First-principles data

Formula & Symmetry & Method & Volume [Å³ per atom] & observed \\
\hline
WC-type MoN & P-6m2 & PBE+rVV10L & 10.1 & MoN (P63mc): volume 10.01 Å³/atom (diffraction) \\
tetragonal ZnCd$_2$Te$_3$ & I-4m2 & r²SCAN & 32.7 & - \\